DFT results

crystal & symmetry & system & method & remark & result & experimental value \\
\hline
SrAl₂ZrO₆ & I-42m & - & GGA-PBE & - & conduction-band effective mass 1.34 mₑ & - \\
ordered Hf₀.₂₅Zr₀.₇₅O₂ & Pmm2 & - & r²SCAN & - & V/N 11.2 Å³ per atom & - \\
alpha-titanium & P6₃/mmc & -0.5% biaxial strain in the (0001) plane & MEAM (force field) & - & lowest ω_opt(Γ) (< 0 if imaginary) 134.3 cm^-1 & - \\
NaTlSb₂S₄ & C2/m & - & GGA-PBEsol & doubtful: the gap is so narrow that the bands may be inverted & harmonic mean of the directional hole effective masses 0.274 mₑ & - \\
NaLiNb2O6 & R3 & - & GW (G0W0@PBE) & - & calculated minimum direct band gap 4.668 eV & - \\
open-framework silicon (Si24) & - & - & B3LYP & - & calculated band gap Eg 1.73 eV & band gap = 1.3 eV (open-framework Si24, quasidirect) \\
wurtzite InSb & P63mc & +1% biaxial strain in the (11-20) plane & PBE+D3(BJ) & - & V/N 35.5 Å³ per atom & unstrained InSb (F-43m): volume = 33.85 Å³/atom (diffraction) \\
Au2In2SnSb & P-4m2 & - & GGA-PBE & doubtful: it includes the strain energy of another functional's geometry & ΔHf -0.13 eV per atom & - \\
rock-salt tantalum carbide & - & - & GGA-PBE & - & mean density of states in a window of roughly ±0.2 eV centred on EF 0.320 states/eV per atom; Fermi velocity averaged over the Fermi surface 9.473 10⁵ m/s; Voigt–Reuss–Hill shear modulus 216.7 GPa; Young's modulus E in the Hill approximation 532.2 GPa; elastic constant C11 719.8 GPa; elastic constant C12 128.9 GPa & shear modulus = 216 GPa (room-temperature experiment of Brown et al. 1966), Young's modulus = 550 GPa, C11 = 550 GPa (B1, single crystal, neutron data), C12 = 150 GPa (B1, single crystal, neutron data) \\
CuGe₂N₃ & Cmc2₁ & -2.4% biaxial strain in the (001) plane & GGA-PBE & - & lattice parameter a 9.383 Å; b 5.421 Å; c-axis lattice parameter 5.314 Å; theoretical density 6.164 g/cc; mean nearest-neighbour (NN) spacing 1.879 Å; minimum first-shell coordination distance d_min of Cu 2.014 Å & - \\
YCr₃Co₄O₁₂ & Im-3 & - & PBE+U & - & V/N 9.5 Å³ per atom & - \\
ordered Sn₀.₂₅Ge₀.₂₅Si₀.₅O₂ & P3 & - & MACE-MPA-0+D3(BJ) (machine-learned potential) & - & V/N 18.3 Å³ per atom & - \\